At the DFT-PBEsol level, PbRuO3 (Pm-3m) shows a mean atomic volume of 12 Å³ per atom.

According to GFN1-xTB (tight binding), GeSi2 (Cm, no. 8) (at 2 GPa) has a calculated energy band gap of 0.2 eV.

According to r²SCAN+D3(BJ), Nd2O2Se (neodymium oxyselenide) (P-3m1, no. 164) has a mean atomic volume of 19 Å³ per atom. In experiments on it, the volume is 19.12 Å³/atom (diffraction).

At the DFT (LDA) level, Fe3InRh4 (Pmmm, no. 47) (remark: doubtful: it includes the strain energy of another functional's geometry) shows an E_form of 0.0 eV per atom.

At the MACE-MPA-0 (machine-learned potential) level, HfNbO8Zr2 (P-4m2, no. 115) (+1% uniaxial strain along [100]) shows a mean atomic volume of 11 Å³ per atom.

At the DFT-PBE level, CoCr2O4 (F-43m) shows a calculated energy band gap of 0.2 eV. In the lab, CoCr2O4 (Fd-3m) shows a band gap of 2.5 eV (single crystal, 10 K, optical conductivity onset from reflectivity).

At the PET-OMat-S (machine-learned potential) level, Ga2La (P6/mmm, no. 191) (+1% biaxial strain in the (0001) plane) shows an E(ε) − E(0) of 2.061 meV/atom and a mean biaxial stress (tension positive) of 1.362 GPa.

According to DFT-PBEsol, CaLiPb (P-6m2, no. 187) has a density of electronic states g(E) within roughly 0.2 eV on either side of the Fermi level of 0.392 states/eV per atom.

At the DFT-PBEsol level, GaHgTe2 (R-3m, no. 166) shows a ρ × λ parallel to the c axis of 20.02 10⁻¹⁶ Ω m².

At the DFT-PBE level, HfMg4N4 (P-43m, no. 215) shows an E_form of -0.7 eV per atom.

At the WC level, Al3Co (Imm2, no. 44) shows an E_form of -0.2 eV per atom. Measurements on Al3Co (phase not stated) find a formation enthalpy of -36.4 kcal/mol, or -0.395 eV/atom (298 K).

According to DFT-PBEsol, Sn4SeTe3 (P4/mmm) has a Voigt–Reuss–Hill shear modulus of 29.83 GPa, a Hill-averaged Young's modulus of 74.31 GPa, a stiffness matrix element C11 of 85.64 GPa, a stiffness matrix element C12 of 53.55 GPa, a stiffness matrix element C13 of 5.01 GPa and a stiffness matrix element C33 of 139.5 GPa.

According to MACE-MPA-0+D3(BJ) (machine-learned potential), Hg3S2Te (C2, no. 5) (P1 order with 27% unlike pairs) has a configurational energy relative to the ordered C2 structure containing 27% unlike pairs of 0.000 meV/atom.

According to DFT-PBE, GaInPSb (Pmm2, no. 25) has an E_form of -0.2 eV per atom.

According to revPBE+D3(BJ), CuAu-ordered AlGaN2 (-3% uniaxial strain along [001]) has a mean atomic volume of 11 Å³ per atom.

According to PET-OMat-S (machine-learned potential), Mo2P4TaV (Pmm2, no. 25) has a bulk modulus B of 191 GPa.

According to DFT-PBE, PdSi2Zr (Pmn2_1, no. 31) has a density of electronic states g(E) within roughly 0.2 eV on either side of the Fermi level of 0.270 states/eV per atom.

At the GW (G₀W₀@LDA) level, Br2ClRb (P4/mmm, no. 123) shows a calculated min. direct gap of 3.725 eV.

At the DFT-PBE level, MgAuSn (F-43m) (on the lattice of MgCuSn) shows a lowest zone-centre optic mode frequency (negative when imaginary) of 160.3 cm^-1.

At the DFT-PBEsol level, FeLaPtSn2 (I-4m2, no. 119) shows a density of electronic states g(E) within roughly 0.2 eV on either side of the Fermi level of 0.927 states/eV per atom, a spin polarisation in the vicinity of the Fermi level of -47.19 % and a maximum spin magnetic moment on a single atom of 2.478 μ_B.

According to HSE06@PBE, GaNbO6Sr2 (P4/mmm, no. 123) (+3.6% shear strain between [100] and [001]) has a calculated min. direct gap of 3.414 eV. In experiments on unstrained GaNbO6Sr2 (I4/m), the band gap is 3.8 eV (powder, diffuse reflectance).

According to optB88-vdW, BaLaC12 (P4/mmm) (remark: doubtful: it includes the strain energy of another functional's geometry) has an E_form of 1.5 eV per atom.

At the DFT-PBEsol level, a freestanding sheet of PdS5SeTa2 shows a density of electronic states g(E) within roughly 0.2 eV on either side of the Fermi level of 0.145 states/eV per atom.

According to DFT-r2SCAN, AsB3GaN3 (Cm, no. 8) (at 3 GPa) has a calculated min. direct gap of 0.635 eV.

At the GFN1-xTB (tight binding) level, PtCo3Si4 (R3) shows a Voigt–Reuss–Hill shear modulus of 49.86 GPa, a Hill-averaged Young's modulus of 134.3 GPa, a stiffness matrix element C11 of 221.9 GPa, a stiffness matrix element C12 of 124.0 GPa, a stiffness matrix element C13 of 110.4 GPa and a stiffness matrix element C33 of 186.5 GPa.

According to DFT-PBEsol, C4GeSi4Sn (Imm2, no. 44) has an E_form of 0.2 eV per atom.

At the DFT-PBE level, O5TiW (Pmc2_1, no. 26) shows a calculated energy band gap of 0.8 eV.

At the DFT-PBE level, PtTe4W (P2/m, no. 10) shows a calculated energy band gap of 0.0 eV.

According to DFT-r2SCAN, BaO6SrZr2 (P4/mmm, no. 123) has a ρ of 5.739 g/cm³, a ⟨d_NN⟩ of 2.252 Å, a lattice parameter a of 4.176 Å, a cell parameter along the c axis of 8.351 Å and a shortest interatomic distance involving Zr of 2.060 Å.

At the GFN1-xTB (tight binding) level, In3GaN4 (P63mc) shows a relative total energy (Pm phase taken as zero) of -13.64 meV/atom.

At the DFT-PBEsol level, VMnAlC (P-3m1) (P3m1 order with 0% unlike pairs) shows a magnetization M of 0.6 μB per atom.

According to DFT-PBEsol, a freestanding sheet of Re2S3Se3W (+2% biaxial strain in its plane) (remark: doubtful) has an EA of 4.2 eV.